[HSE06@PBE] spinel CdIn2O4 in Fd-3m, No. 227: computed VBM–CBM gap = 2.26 eV
[DFT (PBEsol)] Sr2RuTiO6 in I4/m: computed VBM–CBM gap = 0.00 eV
[PBE0@PBE] InGaN2 in Cm, No. 8: computed VBM–CBM gap = 1.89 eV; vs measured: In0.5Ga0.5N (alloy, wurtzite, P63mc): band gap = 1.75 eV (film, 295 K, optical absorption)
[DFT (PBE)] Pt3S2Se4 in Cm, -1% uniaxial strain along [001]: computed VBM–CBM gap = 0.00 eV
[PBE+D3] InGa3Sb4 in Amm2, No. 38, at a pressure of 2 GPa: computed VBM–CBM gap = 0.00 eV; vs measured: Ga0.75In0.25Sb (alloy, F-43m) at ambient pressure: band gap = 0.5 eV (polycrystal, 300 K, electrical and optical)
[DFT (PBEsol)] Ga5Al3N8 in Cm, No. 8, uniaxial strain ∥ [001]: +2%, transverse dimensions constant: computed VBM–CBM gap = 2.44 eV
[DFT (r2SCAN)] TiRuO3 in R3c, at 2.5 GPa: computed VBM–CBM gap = 0.62 eV
[WC] Ga7AlP6Sb2 in Pm, No. 6, (001) biaxial strain, ε∥ = -3%, ε⊥ = 0: computed VBM–CBM gap = 0.16 eV
[HSE06@PBE] MgZnO2 in Pmn21, No. 31, uniaxial strain ε = +1% along [010]: computed VBM–CBM gap = 3.42 eV; vs measured: Mg0.5Zn0.5O (alloy): band gap = 4.5 eV (film)
[DFT (PBEsol)] ZrTiP2Cl2, free-standing 2D crystal, +2% equibiaxial in-plane strain: computed VBM–CBM gap = 0.00 eV
[HSE06@PBE] CuAu-ordered GaAlN2, at a pressure of 12 GPa: computed VBM–CBM gap = 4.66 eV
[hybrid DFT (HSE06)] H4MgO2BrCl in Cm, on the lattice of H4MnO2BrCl: computed VBM–CBM gap = 5.58 eV
[DFT (r2SCAN)] ScCuSTe in Pmm2: computed VBM–CBM gap = 0.00 eV
[AM05] quartz (SiO2) in P3221, No. 154, uniaxial strain ε = -1% along [0001]: computed VBM–CBM gap = 5.81 eV; vs measured: unstrained SiO2 (quartz, P3121): band gap = 9.0 eV (approximate)
[DFT (PBE)] ScZrPd4 in F-43m, No. 216: computed VBM–CBM gap = 0.00 eV
[PBE0@PBE] In2TeSe in R3m, No. 160, (0001) biaxial strain, ε = -4.5%: computed VBM–CBM gap = 1.81 eV